| formula | space group | system | observed | method | remark | V/N [Å^3/atom] |
|---|---|---|---|---|---|---|
| trigonal Pd<sub>9</sub>In<sub>2</sub>Sn | P-3m1 | - | - | PET-OMat-S (machine-learned potential) | - | 16.5 |
| trigonal Ga<sub>5</sub>AlP<sub>5</sub>As | P3m1 | - | - | DFT (r2SCAN) | - | 20.7 |
| ScIn2AlN4 | R-3m | +1.2% biaxial strain in the (0001) plane | - | PET-OMat-S (machine-learned potential) | - | 11.7 |
| orthorhombic CoNiSi<sub>2</sub> | Pmc2<sub>1</sub> | - | - | DFT (r2SCAN) | - | 11.7 |
| CoIrGe2 | Pmc21 | - | - | DFT-PBEsol | - | 13.8 |
| rhombohedral MgSiO<sub>3</sub> | R32 | - | MgSiO3 (Pbca): volume = 10.39 Å³/atom (diffraction) | rigid-ion Morse (force field) | - | 9.1 |
| trigonal RbKPtF<sub>6</sub> | P312 | - | - | SOGGA | - | 20.1 |
| tetragonal BaSe<sub>3</sub> | P-42<sub>1</sub>m | at 0.5 gigapascals | BaSe3 (P-421m) at ambient pressure: volume = 28.15 Å³/atom (diffraction) | DFT (r2SCAN) | - | 28.5 |
| AgPtSb | F-43m | - | - | mBEEF | - | 20.4 |
| MgHgZn2O4 | Pmm2 | - | - | PET-OMAD-S+D3(BJ) (machine-learned potential) | - | 12.7 |
| Ga2Al3P2Sb3 | R3m | at 3 GPa | - | DFT-PBEsol | - | 24.2 |
| tetragonal MgWO<sub>4</sub> | I4<sub>1</sub>/a | - | MgWO4 (P2/c): volume = 11.00 Å³/atom (diffraction) | DFT (LDA) | - | 10.3 |
| orthorhombic Sr<sub>2</sub>CuO<sub>3</sub> | Immm | (010) in-plane biaxial strain of +2% | unstrained Sr2CuO3 (Immm): volume = 14.54 Å³/atom (diffraction) | DFT (LDA) | - | 14.2 |
| trigonal Li<sub>2</sub>TiN<sub>2</sub> | P-3m1 | uniaxial strain ε = +2.4% along [1-100] | - | rev-vdW-DF2 | - | 9.0 |
| monoclinic Cu<sub>3</sub>AsTe<sub>2</sub>Se<sub>2</sub> | C2 | - | - | DFT (r2SCAN) | - | 23.9 |
| cubic Cr<sub>4</sub>PdGaS<sub>8</sub> | F-43m | - | - | DFT-PBEsol | - | 17.1 |
| SbAsN2O2 | P1 | - | - | PBE0 | - | 17.7 |
| tetragonal CdMg<sub>2</sub>Cu<sub>2</sub> | I4/mmm | - | - | MS1 | - | 18.2 |
| tetragonal YCoNiB<sub>2</sub> | I-4m2 | - | - | r²SCAN+rVV10 | - | 11.6 |
| TiAl3-type VPt<sub>3</sub> | - | - | volume = 14.58 Å³/atom (diffraction) | PET-OMat-S (machine-learned potential) | - | 14.9 |
| cubic In<sub>5</sub>AgS<sub>8</sub> | F-43m | - | - | hybrid DFT (HSE06) | - | 23.0 |
| tetragonal NaCaBN<sub>2</sub> | I-4m2 | - | - | PBE0 | - | 17.8 |
| tetragonal KMg<sub>4</sub>Bi<sub>3</sub> | P4/mmm | - | - | DFT (r2SCAN) | - | 32.1 |
| tetragonal CaNiRuGe<sub>2</sub> | I-4m2 | - | - | DFT (LDA) | - | 16.5 |
| wurtzite ZnO | - | - | volume = 11.90 Å³/atom (293 K, diffraction) | DFT-PBEsol | - | 11.8 |
| orthorhombic Hf<sub>2</sub>V<sub>2</sub>CN<sub>3</sub> | Cmmm | - | - | HISS | - | 10.4 |
| orthorhombic Cs<sub>4</sub>Au<sub>2</sub>SbAs | Amm2 | - | - | DFT-PBEsol | - | 37.7 |
| monoclinic SrCaSc<sub>2</sub>N<sub>2</sub>O<sub>2</sub> | Pm | - | - | hybrid DFT (HSE06) | - | 16.6 |
| baddeleyite TiO<sub>2</sub> | - | (001) in-plane biaxial strain of +1.5% | unstrained TiO2 (P21/c): volume = 8.68 Å³/atom (diffraction) | PET-MAD-S 1.6 (machine-learned potential) | doubtful | 10.4 |
| tetragonal PtCuAg<sub>2</sub> | P4mm | - | - | r²SCAN+SOC | - | 15.2 |
| tetragonal Zr<sub>3</sub>Sc<sub>3</sub>Ru<sub>2</sub>Pt<sub>4</sub> | I4/mmm | - | - | DFT (r2SCAN) | - | 17.7 |
| orthorhombic Sr<sub>3</sub>CaO<sub>4</sub> | Cmmm | - | - | r²SCAN+D3(BJ)-ATM | - | 16.2 |